Benchmark for Lu2AlSi2 (Immm)

### Volume
| source | value | notes |
|---|---|---|
| measured | 19.07 Å³/atom | diffraction |
| PET-OMat-S (machine-learned potential) | 19.25 Å³/atom | calculated |
| HSEsol | 18.67 Å³/atom | calculated |
| GGA-PBEsol | 18.51 Å³/atom | calculated |
| AM05 | 18.51 Å³/atom | calculated |
| MACE-MPA-0 (machine-learned potential) | 19.12 Å³/atom | calculated |
| HSE | 19.1 Å³/atom | calculated |
| GGA-PBE | 19.13 Å³/atom | calculated |
| r2SCAN+SOC | 18.8 Å³/atom | calculated |
| r²SCAN | 18.87 Å³/atom | calculated |